LaScF6 [Fm-3m] was studied in DFT (PBEsol), where its volume equals 20 Å³/atom. Within hybrid DFT (HSE06), Sn2Ge3SeTe4 [R3m] (-2.4% (11-20) biaxial strain) is found to have a theoretical band gap of 0.3 eV. Within PET-OMAD-S (machine-learned potential), intermetallic CaAgIn2 [R3m] is found to have a bulk modulus of 41 GPa. Within r2SCAN+SOC, cesium rubidium gold phosphide (Cs3RbAu2P2) [Pm] (+1.5% (001) biaxial strain) is found to have a volume of 35 Å³/atom. Within r2SCAN+D3(BJ), intermetallic MgCd3 [I4/mmm] is found to have a density of states within about 0.2 eV of the Fermi level of 0.344 states/eV per atom. Within r2SCAN-L, Cu2GeS2Te [Imm2] is found to have a theoretical band gap of 0.2 eV. rubidium lead hydride (RbPbH2) [C2] was studied in DFT (r2SCAN) (remark: without LO-TO splitting), where its highest zone-center phonon frequency equals 1407 cm-1. intermetallic Na3Pd [I4/mmm] was studied in RPA@PBEsol (remark: doubtful: it includes the strain energy of another functional's geometry), where its formation energy equals 0.0 eV/atom. Within HSE12s+SOC, tantalum silicide (TaSi2) [Cmcm] is found to have a volume of 15 Å³/atom. In experiments on TaSi2 (P6422), the volume is 14.47 Å³/atom (diffraction). Within r2SCAN+SOC, intermetallic LaPdHgGa2 [I-4m2] is found to have a volume of 21 Å³/atom. niobium iridium silicide (NbIrSi) [F-43m] was studied in DFT (r2SCAN), where its bulk modulus equals 219 GPa. Within MACE-MPA-0 (machine-learned potential), intermetallic V2NiCu [P4/mmm] is found to have an elastic constant C44 of 106.8 GPa, a Poisson's ratio (Hill average) of 0.344, a longitudinal speed of sound in a polycrystal of 5.529 km/s, a transverse speed of sound in a polycrystal of 2.700 km/s and an elastic Debye temperature of 389.3 K. intermetallic LiScAuAl [F-43m] was studied in DFT-LDA, where its theoretical band gap equals 0.5 eV. cesium gold antimonide (Cs2AuSb) [Cmcm] was studied in PET-OMat-S (machine-learned potential), where its volume equals 44 Å³/atom. Within DFT (r2SCAN), manganese oxide (MnO) [Cmc2_1] (-3% biaxial strain in (001), no Poisson relaxation) is found to have a net magnetic moment of 0.0 μB/atom. tin lead silicide (SnPbSi) [P3m1] was studied in MS2 (remark: doubtful: it includes the strain energy of another functional's geometry), where its formation energy equals 0.3 eV/atom.